Simulation summary

| Compound | Space group | System | Method | Remark | Mean atomic volume [Å³/atom] | measured |
|---|---|---|---|---|---|---|
| silver zinc chloride (Ag$_2$ZnCl$_4$) | No. 39 | - | GFN1-xTB (tight binding) | - | 27 | - |
| SnGe$_6$Se$_3$S$_2$Te$_2$ | No. 44 | at p = 4 GPa | PET-MAD-S 1.6 (machine-learned potential) | - | 23 | - |
| YNi2Ge2 | P4/nmm | - | PBEsol | - | 15 | - |
| titanium ruthenium rhodium boride (TiRuRhB) | No. 216 | - | PET-OMat-S (machine-learned potential) | - | 12 | - |
| titanium gallium silicide (Ti$_2$GaSi) | No. 194 | - | PET-OMAD-S (machine-learned potential) | - | 16 | - |
| Zn$_2$Si$_2$P$_3$Bi | No. 5 | - | HSE06 | - | 21 | - |
| MnP-type molybdenum monoarsenide | - | - | r2SCAN | - | 16 | - |
| HgZnCdMgSe$_4$ | No. 25 | - | AM05 | - | 27 | - |
| trirutile V$_2$WO$_6$ | - | - | r2SCAN | - | 11 | volume = 10.54 Å³/atom (diffraction) |
| copper hafnium tantalum arsenide (Cu$_6$Hf$_2$TaAs$_6$) | No. 162 | biaxial ε$_∥$ = +1.5%, (11$\bar{2}$0) plane | r2SCAN | - | 17 | - |
| Hf$_8$NiPd intermetallic | No. 123 | - | MACE-MPA-0 (machine-learned potential) | - | 20 | - |
| Mg$_3$Be$_2$Se$_2$Te$_3$ | No. 160 | biaxial ε$_∥$ = +1%, (0001) plane | r2SCAN+rVV10 | - | 27 | - |
| aluminum bismuth oxide (AlBiO$_3$) | No. 12 | biaxial ε$_∥$ = +2%, (001) plane | r2SCAN | - | 12 | - |
| Ti2Cr3 | I4/mmm | - | r2SCAN | - | 13 | - |
| Cs4SrCaMg2Bi4 | C2 | - | r2SCAN | - | 43 | - |
| lanthanum(III) fluoride | No. 194 | under uniaxial strain of -1% in the [0001] direction | PBEsol | - | 13 | unstrained LaF3 (P63/mmc): volume = 13.70 Å³/atom (diffraction) |
| Ga3Se2 | R-3m | - | LDA | - | 20 | - |
| D03 Fe$_3$Ge | - | - | SCAN+rVV10 | doubtful | 12 | Fe3Ge (P63/mmc): volume = 12.21 Å³/atom (diffraction) |
| potassium copper sulfide (KCu$_4$S$_3$) | No. 123 | biaxial ε$_∥$ = +2%, (001) plane | HSE03 | - | 18 | - |
| TaSrNO$_2$ | No. 26 | - | r2SCAN | - | 13 | - |
| manganese tantalum sulfide (Mn$_2$TaS$_4$) | No. 12 | - | r2SCAN | doubtful: it relaxed to a cell whose proportions differ from the given one's by over 8% | 18 | - |
| vanadium germanide (V$_5$Ge$_3$) | No. 193 | biaxial ε$_∥$ = +1.5%, (0001) plane | r2SCAN | doubtful | 14 | unstrained V5Ge3 (P63/mcm): volume = 14.23 Å³/atom (diffraction) |
| zirconium titanium cobalt silicide (Zr$_2$TiCo$_2$Si$_3$) | No. 36 | biaxial ε$_∥$ = +2%, (001) plane | PET-MAD-S 1.6 (machine-learned potential) | - | 15 | - |
| C$_{18}$H$_{18}$Br$_2$N$_2$O$_2$ | No. 2 | at p = 2 GPa | r2SCAN+D3(BJ) | - | 9 | C18H18Br2N2O2 (P-1) at ambient pressure: volume = 10.70 Å³/atom (296 K, diffraction) |